First-principles data

We ran HSE06 hybrid DFT on NaLi3O2 [P-4m2] and found that its calculated band gap Eg is 5.54 eV. We ran DFT (PBEsol) on Ge2SnS2Te [P3m1] (remark: doubtful: it relaxed to a cell whose proportions differ from the given one's by over 8%) and found that its orientationally averaged effective hole mass (harmonic average) is 0.131 m0, its Hill shear modulus is 25.59 GPa, its Young's modulus (Voigt–Reuss–Hill average) is 64.97 GPa, its second-order elastic constant C11 is 104.0 GPa and its second-order elastic constant C12 is 25.92 GPa. When Zn2STe [P3m1] ((11-20) in-plane biaxial strain of -2.4%) is calculated with r2SCAN meta-GGA, the average volume per atom is 23.3 Å³ per atom. We ran r2SCAN meta-GGA on LiAgIn2 [Fm-3m] and found that its calculated band gap Eg is 0.00 eV. When CsCdYF6 [P312] is calculated with AM05, the calculated minimum direct band gap is 5.272 eV. We ran MACE-MPA-0 (machine-learned potential) on In3Al2P3As2 [Imm2] and found that its lowest zone-center optical phonon frequency (negative if imaginary) is 51.21 cm-1. We ran BEEF-vdW on Ni5Cu [P4/mmm] and found that its average volume per atom is 11.2 Å³ per atom. When Al2PAsO8 [Cmmm] is calculated with r2SCAN meta-GGA, the mass density is 4.696 g/cm3, the mean nearest-neighbour distance is 1.753 Å, the a is 5.890 Å, the lattice parameter b is 6.264 Å, the c is 5.517 Å and the mean As-site bond distance (CN = 6) is 1.833 Å. We ran r²SCAN+D3(BJ) on InGaBi2S2 [Cm] and found that its lowest zone-center optical phonon frequency (negative if imaginary) is 44.80 cm-1. We ran r2SCAN meta-GGA on HfTiMo6 [Cmmm] and found that its calculated band gap Eg is 0.00 eV. We ran HSE06 hybrid DFT on Au3NbSe2STe [Cm] and found that its heat of formation is -0.42 eV per atom. When W2B [I4/mcm] ((110) in-plane biaxial strain of +0.75%) is calculated with HSE06 hybrid DFT, the D(E) averaged from about 0.2 eV below to about 0.2 eV above EF is 0.434 states/eV per atom. We ran DFT (PBEsol) on RbInF2Cl2 [P4/mmm] (constrained to the CsInF2Cl2 lattice) and found that its median optical transition energy E_med is 9.658 eV. We ran r2SCAN meta-GGA on Sn2Si2CGe3 [Amm2] (at 8 GPa) and found that its a is 3.727 Å, its lattice parameter b is 7.740 Å, its c is 10.95 Å, its mass density is 5.504 g/cm3, its mean nearest-neighbour distance is 2.219 Å and its minimum distance from Ge to its nearest neighbors is 2.283 Å. We ran r2SCAN meta-GGA on Ni2HfGe2 [I4/mmm] and found that its ρ0 × λ (∥ c) is 7.705 10⁻¹⁶ Ω m². When LiCu2Rh3S6 [R-3] is calculated with HSE06 hybrid DFT (remark: doubtful: the cell and its end members may not have kept one structure), the energy relative to the composition-weighted average of LiRhS2 and CuRhS2 in their P-3m1 forms is -0.580 meV atom⁻¹. We ran PET-OMAD-S+D3(BJ) (machine-learned potential) on InPS2Se2 [C2] and found that its lowest zone-center optical phonon frequency (negative if imaginary) is 53.47 cm-1, its κl,avg (300 K) is 1.286 W/(m·K) and its isotropic average of the lattice thermal conductivity tensor at room temperature in the absence of isotopic disorder is 1.300 W/(m·K). When CsGeO6I [P312] is calculated with DFT (PBEsol), the average volume per atom is 16.8 Å³ per atom. We ran PBEsol on HSE06 bands with spin–orbit coupling on GaAl2P2Sb [I-4m2] (uniaxially strained by -2.4% along [001]) and found that its isotropic average of the electron mobility at room temperature is 322.1 cm²/Vs, its electron mobility parallel to the applied stress at room temperature is 52.93 cm²/Vs, its average electron mobility perpendicular to the stress at room temperature is 456.6 cm²/Vs, its isotropically averaged hole mobility (T = 300 K) is 532.7 cm²/Vs, its μp (∥ stress, 300 K) is 312.9 cm²/Vs and its 300 K mobility of holes averaged over directions perpendicular to the stress is 642.6 cm²/Vs. We ran HSE06 hybrid DFT on Ag3TiF7 [R3m] (uniaxially strained by -1% along [11-20]) and found that its calculated minimum direct band gap is 3.456 eV. We ran PET-OMat-S (machine-learned potential) on Fe5Pb [P-3m1] and found that its Hill shear modulus is 41.88 GPa, its Young's modulus (Voigt–Reuss–Hill average) is 111.5 GPa, its second-order elastic constant C11 is 207.0 GPa, its second-order elastic constant C12 is 88.30 GPa, its second-order elastic constant C13 is 63.92 GPa and its second-order elastic constant C33 is 158.2 GPa. We ran r2SCAN meta-GGA on SrCuP [F-43m] and found that its orientationally averaged effective hole mass (harmonic average) is 0.382 m0. We ran r2SCAN meta-GGA on Li2Ta2SeS3 [P3m1] (uniaxially strained by +0.75% along [1-100]) (remark: without LO-TO splitting) and found that its highest optical phonon frequency at Γ is 451 cm-1. We ran DFT (PBEsol) on Ru2RhAl3 [Cmmm] and found that its average volume per atom is 13.1 Å³ per atom. We ran DFT (PBEsol) on GaAu2Cu9 [P-3m1] and found that its average volume per atom is 12.6 Å³ per atom. When Mg4Rh2SnGe [P-6m2] is calculated with OFR2, the heat of formation is -0.43 eV per atom. When Cu2ZnSiS2Te2 [C2] is calculated with r²SCAN+D4+SOC, the orientationally averaged effective hole mass (harmonic average) is 0.420 m0. When MgCdS2 [R3m] (+1.5% biaxial (0001) strain at constant perpendicular cell length) is calculated with PBEsol+D3(BJ), the calculated band gap Eg is 1.96 eV. When Lu5N4 [R-3m] (constrained to the Sc5N4 lattice) is calculated with r²SCAN+D3(BJ)-ATM, the D(E) averaged from about 0.2 eV below to about 0.2 eV above EF is 0.274 states/eV per atom. As measured, BiPO4 (P21/m) at ambient pressure has a volume of 13.44 Å³/atom (diffraction). We ran DFT (PBEsol) on BiPO4 [Cmcm] (4 GPa) and found that its average volume per atom is 12.8 Å³ per atom. When Rh2AlSi2 [P-3m1] is calculated with DFT-LDA, the calculated band gap Eg is 0.00 eV. When Pt2Si (I4/mmm) is measured, the formation enthalpy is -190 kJ/mol (298.15 K, calorimetry). When Pt2Si [Immm] is calculated with r2SCAN meta-GGA, the heat of formation is -0.45 eV per atom.